EAM (force field) predicts that ZrPd2Au (I4/mmm) (at 5 GPa) has a lowest zone-centre optic mode frequency (negative when imaginary) of 99.61 cm-1.
DFT (r2SCAN) predicts that Al2 N1 P1 (Pmc2$_{1}$) (-4.5% uniaxial strain along [010], other dimensions held) has an elastic strain energy of 22.60 meV atom⁻¹ and a uniaxial stress σ (positive in tension) of -10.93 GPa.
hybrid DFT (HSE06) gives N1 Nb2 Ta1 (Cmmm) (remark: without LO-TO splitting) a highest Γ-point phonon frequency of 716 cm-1.
DFT-PBEsol gives Ag1 Pd1 (P$\bar{6}$m2) an E$_{f}$ of 0.0 eV atom⁻¹.
DFT (LDA) predicts that IrPtSi (F-43m) has a lowest zone-centre optic mode frequency (negative when imaginary) of 191.4 cm-1.
B3PW91 gives Be1 Hg3 S2 Se2 (Fmm2) an energy of mixing ΔE$_{mix}$ (reference states: Be$_{2}$SSe and Hg$_{2}$SSe, both in space group P$\bar{4}$m2) of 26.31 meV atom⁻¹.
DFT-PBEsol predicts that ordered Mg$_{0.5}$Zn$_{0.5}$O (P4/mmm) (-1.5% uniaxial strain along [110]) (remark: without LO-TO splitting) has a highest Γ-point phonon frequency of 491 cm-1.
hybrid DFT (HSE06) predicts that Ag2 Al1 Ga1 Se2 Te2 (C2) has a calculated lowest direct bandgap of 1.682 eV.
DFT-PBEsol predicts that Mg2ZnCd3Se6 (P1) (remark: doubtful) has a mean electronic dielectric constant ε$_{∞}$ of 6.338 and a mean long-wavelength refractive index of 2.518.
HSE06+D3 gives As2 F2 O6 Zr1 (P$\bar{3}$m1) (at 2 GPa) a calculated energy gap of 5.8 eV.
hybrid DFT (HSE06) predicts that RbK3Na2Sb2 (P3m1) has a calculated lowest direct bandgap of 0.892 eV.
rVV10 gives Li1 S8 (P$\bar{1}$) (at 3 GPa) a calculated energy gap of 0.0 eV.
DFT (r2SCAN) predicts that ordered Ga$_{0.25}$Al$_{0.75}$N (C2/m) (-1% biaxial strain in the (001) plane) has a maximum first-shell bond length around gallium of 2.084 Å and a relative change in the (001) interplanar spacing of 0.614 %.
DFT (r2SCAN) gives F4 O2 Rb2 Te1 (I4/m) (-2.4% uniaxial strain along [001]) a total (electronic + ionic) dielectric constant of 5.
DFT-PBEsol gives Cu3 P2 (P$\bar{4}$m2) an average DOS within approximately ±0.2 eV of the Fermi level of 0.387 states/eV per atom, an orientationally averaged unscreened plasma frequency of 7.076 eV, a ħω_p,ab of 7.894 eV, a Drude plasma frequency for light polarized along c of 5.057 eV, a direction-averaged resistivity scaling figure of merit (ρ$_{0λ}$) of 8.250 10⁻¹⁶ Ω m² and a bulk resistivity × MFP, basal plane of 6.776 10⁻¹⁶ Ω m².
MACE-MPA-0 (machine-learned potential) gives β-SiC (+1% biaxial strain in the (111) plane) a mean atomic volume of 11 Å³/atom. When unstrained SiC (F-43m) is measured, the volume is 10.35 Å³/atom (diffraction).
DFT (r2SCAN) predicts that B1 Cd2 Cl2 O3 Rb1 (R32) has a mean atomic volume of 25 Å³/atom.
DFT (r2SCAN) gives Cs2Rb2BeP2 (R-3m) a total (electronic + ionic) dielectric constant of 9.
DFT (r2SCAN) gives Co2 Ni1 P6 Si3 (C2) (at 4 GPa) a maximum first-shell bond length around phosphorus of 2.241 Å and a change in cell volume of -3.030 %.
SCAN predicts that Al1 As1 Ga3 P2 Sb1 (Pmm2) has an energy of mixing ΔE$_{mix}$ (reference states: Ga$_{4}$P$_{2}$AsSb and Al$_{4}$P$_{2}$AsSb, both in space group Pmm2) of -8.855 meV atom⁻¹.
DFT-PBEsol predicts that B2 C1 Ca1 Pt2 (I4/mmm) has a mean atomic volume of 13 Å³/atom.
TPSS gives In2AlGaN3As (Cm) (remark: doubtful: it includes the strain energy of another functional's geometry) an E$_{f}$ of -0.2 eV atom⁻¹.
HSE12s gives Au1 Cu1 In4 Sc6 (I4/mmm) a mean atomic volume of 21 Å³/atom.
HSE12 predicts that C1 Sc8 Si5 (I$\bar{4}$) has a mean atomic volume of 19 Å³/atom.